DFT results

When calcite-type GaBO3 is calculated with hybrid DFT (HSE06), the mean atomic volume is 9 Å³ per atom. Experimentally, it has a volume of 8.53 Å³/atom (100 K, diffraction).
When Hf2Mo3Si (P63/mmc) is calculated with DFT (r2SCAN), the modulus of elasticity in shear is 71 GPa and the elastic modulus is 189 GPa.